DFT results

DD-r²SCANH with spin-orbit coupling predicts that MgInGaTe4 (I-4) has a theoretical band gap of 2.25 eV.
hybrid DFT (HSE06) gives rhombohedral BiSiTe3 (R-3) a theoretical band gap of 1.24 eV. In the lab, BiSiTe3 (R-3) shows a band gap of 0.25 eV (infrared absorption edge).
hybrid DFT (HSE06) predicts that monoclinic Au3ScCl6 (C2/m) has a theoretical band gap of 2.97 eV.
r²SCAN+rVV10 predicts that monoclinic K2AgCoBr6 (P2_1/c) has a theoretical band gap of 0.00 eV.
hybrid DFT (HSE06) gives Pb2VO3F3 (Cm) a theoretical band gap of 3.73 eV.
DD-RSH-CAM with spin-orbit coupling gives calomel (HgCl) a theoretical band gap of 4.01 eV. As measured, it has a band gap of 3.5 eV.
r²SCAN0 predicts that LiBeCl3 (Cc) has a theoretical band gap of 8.66 eV.
r²SCAN+U predicts that monoclinic Cs2CrVF6 (C2/m) has a theoretical band gap of 2.20 eV.
HSEsol predicts that RbAgTe (P4/nmm) has a theoretical band gap of 1.54 eV.
DFT (r2SCAN) predicts that tetragonal MnFeIr2 (P4/mmm) has a theoretical band gap of 0.00 eV.
r²SCAN+U gives tetragonal Be2CrO3 (P4_2/mmc) a theoretical band gap of 2.45 eV.
DD-r²SCANH with spin-orbit coupling predicts that monoclinic Sr2Lu6O11 (C2/m) has a theoretical band gap of 5.99 eV.
r²SCAN+rVV10 gives monoclinic RbGaSb2 (Cc) a theoretical band gap of 1.21 eV.
DFT-PBE predicts that rhombohedral BaLaFe7 (R-3m) has a theoretical band gap of 0.00 eV.
r²SCAN+rVV10 predicts that tetragonal ordered BeTe0.5Se0.5 (I-42d) has a theoretical band gap of 2.55 eV.
hybrid DFT (HSE06) predicts that K2CaSnTe4 (I-42m) has a theoretical band gap of 1.76 eV.